DFT results

Q: What does PBEsol give for AgAlSe2 (P3m1) (-0.75% uniaxial strain along [1-100])?
A: The cell volume per atom is 20.8 Å³ per atom.
Experimentally, unstrained AgAlSe2 (I-42d) has a volume of 23.83 Å³/atom (diffraction).

Q: What does r2SCAN+rVV10 give for Pb2GaNbO6 (P4/mmm)?
A: The cell volume per atom is 12.5 Å³ per atom.

Task: estimate the TM result for moganite (silica) (+1.5% biaxial strain in the (100) plane).
Answer: cell volume per atom 12.4 Å³ per atom
In experiments on unstrained SiO2 (C2/c), the volume is 12.67 Å³/atom (298 K, diffraction).

Q: What does PBEsol give for layered perovskite K2SrTa2O7 (at 12 GPa)?
A: The cell volume per atom is 13.0 Å³ per atom.
In experiments on K2SrTa2O7 (I4/mmm) at ambient pressure, the volume is 14.42 Å³/atom (diffraction).

Q: What does HSE06 give for MgZnP (C2/m)?
A: The cell volume per atom is 18.7 Å³ per atom.

Task: estimate the PBEsol result for CsRbSe2 (Pmc21).
Answer: cell volume per atom 34.5 Å³ per atom

Task: estimate the PET-OMAD-S (machine-learned potential) result for AgCuSc2Se4 (I-42m).
Answer: cell volume per atom 24.9 Å³ per atom

Task: estimate the PBEsol result for ZrNbAlC (P-6m2).
Answer: cell volume per atom 15.5 Å³ per atom

Task: estimate the optB88-vdW result for LuO2 (P-1).
Answer: cell volume per atom 12.6 Å³ per atom

Task: estimate the HSE06+D3 result for AsCl2Br (P1) (at 8 GPa).
Answer: cell volume per atom 22.6 Å³ per atom

Q: What does PBEsol give for Sc2TiGa (P4/mmm)?
A: The cell volume per atom is 19.1 Å³ per atom.

Task: estimate the r2SCAN result for BeCdGe2As4 (I-4) (-1% uniaxial strain along [001]).
Answer: cell volume per atom 22.4 Å³ per atom